Computed values

orthorhombic ordered W0.25Mo0.75S2 (space group Pmm2), (010) biaxial strain, ε = +1%
functional: HSE06@PBE
theoretical band gap: 1.25 eV

tetragonal Na2PdH2 (space group I4/mmm)
functional: PBEsol
theoretical band gap: 0.00 eV

tetragonal AlInGa2As4 (space group P-4m2), under uniaxial strain of -0.75% in the [110] direction
functional: HSE06@PBE
theoretical band gap: 1.07 eV

tetragonal PbBi (space group P4/mmm), (110) biaxial strain, ε = -3%
functional: PW91
theoretical band gap: 0.00 eV

hexagonal Na2Se (space group P63/mmc), at 0.5 GPa
functional: HSE06@PBE
theoretical band gap: 1.96 eV

Au5CuSn6 (space group P-3m1), +1.6% biaxial strain in the (0001) plane
functional: rSCAN
theoretical band gap: 0.00 eV

In2Ge2O7 (space group Fd-3m), +1.2% biaxial strain in the (001) plane
functional: HSE06@PBE
theoretical band gap: 2.81 eV
lab value: unstrained In2Ge2O7 (C2/m): band gap = 4.43 eV

monoclinic Ga3AlN2P2 (space group Cm)
functional: PBE
theoretical band gap: 0.33 eV

rhombohedral AlGaO3 (space group R32)
functional: HSE06@PBE
theoretical band gap: 5.85 eV
lab value: AlGaO3 (alloy, R-3c): band gap = 6.45 eV (film, XPS energy-loss onset)

monoclinic ordered Ge0.875Si0.125 (space group C2/m), +1% biaxial (001) strain at constant perpendicular cell length
functional: optB86b-vdW
remark: doubtful: the gap is so narrow that the bands may be crossed or inverted
theoretical band gap: 0.05 eV

trigonal SiSe2 (space group P3121), (0001) biaxial strain, ε = +0.5%
functional: RPBE
theoretical band gap: 1.78 eV
lab value: unstrained SiSe2 (phase not stated): band gap = 2.4 eV

tetragonal SrTiO3 (space group I4/mcm)
functional: HSE06
theoretical band gap: 3.43 eV
lab value: band gap = 3.26 eV (perovskite, single crystal, 3 K, optical absorption)

hexagonal MgS (space group P63mc)
functional: HSE06
theoretical band gap: 4.56 eV

rhombohedral ScInGa2O6 (space group R3), shear strain of +1.5% between the [1-100] and [11-20] directions
functional: r²SCAN+rVV10
theoretical band gap: 3.43 eV

triclinic Hf3ZrTi2N6 (space group P-1), (001) biaxial strain, ε = -1.6%
functional: LDA
theoretical band gap: 0.00 eV

monoclinic ordered Hf0.5Zr0.5S2 (space group Pc)
functional: PBE
theoretical band gap: 1.07 eV